compound  space group  system  functional  remark  result  lab value
strained hBN:C,Be [ε = (+0.8, +1.8)%, C_B at (-1,-1), (0,0), (1,0), (1,1), C_N at (-1,-1), (0,0), (1,0) and Be_B at (0,-1)]  -  -  r2SCAN ΔSCF energy and orbital transition dipole, with a fixed refractive index  -  inverse radiative decay rate 1.62 ns  -
monoclinic Cl2 In1 O2 Tl1  P2/c, monoclinic  -  r2SCAN+rVV10  -  magnetization M 0.00 μB/atom  -
Mg-MOF-74 with Cd substituted at 1 of the six metal sites and F on the linker rings  -  -  Ours   (PBE-D3)  -  PH3 binding energy (BE) 78.7 kJ mol⁻¹; CO2 binding energy (BE) 43.5 kJ mol⁻¹; pore limiting diameter 10 Å  -
monoclinic Nb1 O5 V1  P2_1/c, monoclinic  H interstitial defect (H_{i})  the study of a defect (r2SCAN+rVV10, against HSE06's band edges, with one trapped carrier's self-interaction removed)  -  defect formation energy (DFE) with EF at the center of the band gap, under defect-favoring growth conditions -0.82 eV  -
monoclinic Nb2 Sn5  C2/m, monoclinic  -  r2SCAN+rVV10  -  cell volume per atom 22.9 A^3/atom  -
cubic Eu1 Pt1 Si1  P2_13, cubic  (110)-oriented surface  RPBE  -  RPBE ΔE_ads(*H) -0.43 eV; RPBE-calculated adsorption energy E_ads for CH3 0.53 eV; RPBE ΔΔE_ads (H − CH3) -0.96 eV  -
monoclinic B2 Pt6 Th1  C2/m, monoclinic  -  r2SCAN meta-GGA  -  ρ 16.66 g/cm^3; energy relative to the most stable decomposition products 49 meV atom⁻¹; cohesive energy (E_coh) 6.53 eV/atom; density of states at the Fermi level 0.31 per eV per atom  -
monoclinic Ca2 Li4 Mg1 N6 Si2  C2/m, monoclinic  -  r2SCAN meta-GGA  -  cell volume per atom 10.7 A^3/atom  -
rhombohedral Al2 N2 Ti3  R-3m, rhombohedral  -  r2SCAN+rVV10  -  magnetization M 0.00 μB/atom  -
monoclinic Al1 Mg3 P3  P2_1/c, monoclinic  -  r2SCAN meta-GGA  -  cell volume per atom 21.6 A^3/atom  -
tetragonal Ge1 Hf1 Se1  P4/nmm, tetragonal  -  r2SCAN meta-GGA  -  magnetization M 0.00 μB/atom  -
cubic Pd13 Tl3  Im-3m, cubic  -  r2SCAN meta-GGA  -  computed energy band gap 0.00 eV  -
tetragonal Ir2 Si2 Y1  P4/nmm, tetragonal  compare: structure  RPBE  -  V0 (RPBE) 17.08 A^3/atom; RPBE formation energy -1.041 eV/atom  volume = 16.12 Å³/atom (293 K, diffraction)
DyNiSb2  P4/nmm  -  r2SCAN meta-GGA  4f moments left out  magnetization M 0.00 μB/atom  -
orthorhombic magnesium fluoride  Pnma, orthorhombic  -  r2SCAN meta-GGA  -  magnetization M 0.00 μB/atom  -
Sn solute in (001)-oriented Si (+1.3% strain) in contact with Br at Δμ = −0.55 eV  -  -  Ours   (LDA)  -  surface energy σ 0.794 J/m2; mean surface stress 0.298 N/m; distance to the nearest phase transition 0.58 eV; segregation energy (E_segr) -0.164 eV  -